{"formula": "orthorhombic AgCNS", "xc": "HISS", "volume [Å³/atom]": 22, "expt.": "volume = 20.16 Å³/atom (diffraction)"}
{"formula": "VTi3C4", "sg": "I4/mmm", "xc": "HSE06 hybrid DFT", "volume [Å³/atom]": 10}
{"formula": "CsKRbIrH6", "sg": "F-43m", "xc": "PET-OMAD-S+D3(BJ) (machine-learned potential)", "volume [Å³/atom]": 15}
{"formula": "LiSe5S3", "sg": "P1", "xc": "rVV10", "volume [Å³/atom]": 24}
{"formula": "Ca2Ni4B4ON", "sg": "Cmmm", "xc": "r2SCAN meta-GGA", "volume [Å³/atom]": 10}
{"formula": "Sc2InGaN4", "sg": "Amm2", "case": "uniaxially strained by -3.6% along [100]", "xc": "GGA-PBEsol", "volume [Å³/atom]": 14}
{"formula": "AgTlInAlF6", "sg": "F-43m", "xc": "rMS-RPBEl", "volume [Å³/atom]": 17}
{"formula": "beta-V2O5", "case": "uniaxially strained by +1.2% along [100]", "xc": "r2SCAN+D3(BJ)", "volume [Å³/atom]": 11, "expt.": "unstrained V2O5 (Pmmn): volume = 12.80 Å³/atom (292 K, diffraction)"}
{"formula": "WMo3Se7Te", "sg": "P3m1", "case": "4.5 GPa", "xc": "rVV10", "volume [Å³/atom]": 20}
{"formula": "ordered Mg0.75Zn0.25S", "sg": "R-3m", "xc": "GGA-PBEsol", "volume [Å³/atom]": 17}
{"formula": "Sc2ZrIn", "sg": "P4/mmm", "xc": "GGA-PBEsol", "volume [Å³/atom]": 22}
{"formula": "CaAuZn2Si", "sg": "I4mm", "xc": "HSE12s", "volume [Å³/atom]": 19}
{"formula": "LaNi4Ga", "sg": "Cmmm", "xc": "r2SCAN meta-GGA", "volume [Å³/atom]": 15}
{"formula": "In4GaP3Sb2", "sg": "R3m", "xc": "HSE06 hybrid DFT", "volume [Å³/atom]": 28}
{"formula": "KRhSe2", "sg": "P-3m1", "xc": "GGA-PBEsol", "volume [Å³/atom]": 23}
{"formula": "Sr2MnTeO6", "sg": "Fm-3m", "xc": "HSE06 hybrid DFT", "remark": "not the ground state", "volume [Å³/atom]": 13}
{"formula": "Ag2PbSiS2Se2", "sg": "Fmm2", "xc": "r2SCAN meta-GGA", "volume [Å³/atom]": 25}
{"formula": "MoRu2Cu", "sg": "P4/mmm", "xc": "mBEEF", "volume [Å³/atom]": 13}
{"formula": "RuO2", "sg": "P42/mnm", "case": "+1.5% uniaxial strain along [100]", "xc": "GFN1-xTB (tight binding)", "volume [Å³/atom]": 11, "expt.": "unstrained RuO2 (P42/mnm): volume = 10.45 Å³/atom (diffraction)"}
{"formula": "RbBiO2", "sg": "C2/c", "xc": "GGA-PBEsol", "volume [Å³/atom]": 21}
{"formula": "Ag4HClBr2", "sg": "P2/m", "xc": "SevenNet-0 (machine-learned potential)", "volume [Å³/atom]": 21}
{"formula": "Al2GaB2P5", "sg": "Cm", "case": "+1.5% uniaxial strain along [010]", "xc": "vdW-DF3-opt1", "volume [Å³/atom]": 17}
{"formula": "Pb2Sn2SeTe3", "sg": "R3m", "xc": "MACE-MPA-0 (machine-learned potential)", "volume [Å³/atom]": 33}
{"formula": "Cu2NiSiO4", "sg": "P2/m", "case": "uniaxially strained by -0.8% along [001]", "xc": "PBE0", "volume [Å³/atom]": 10}